Calculated properties

According to LDA, HgZn2SeTe2 (#21) has a density of states within about 0.4 eV of the Fermi level of 0.056 states/eV per atom. According to GGA-PBEsol, rock-salt mercury(II) telluride (#225) has a volume of 27.1 Å³ per atom. Experimentally, HgTe (F-43m) has a volume of 33.70 Å³/atom (diffraction).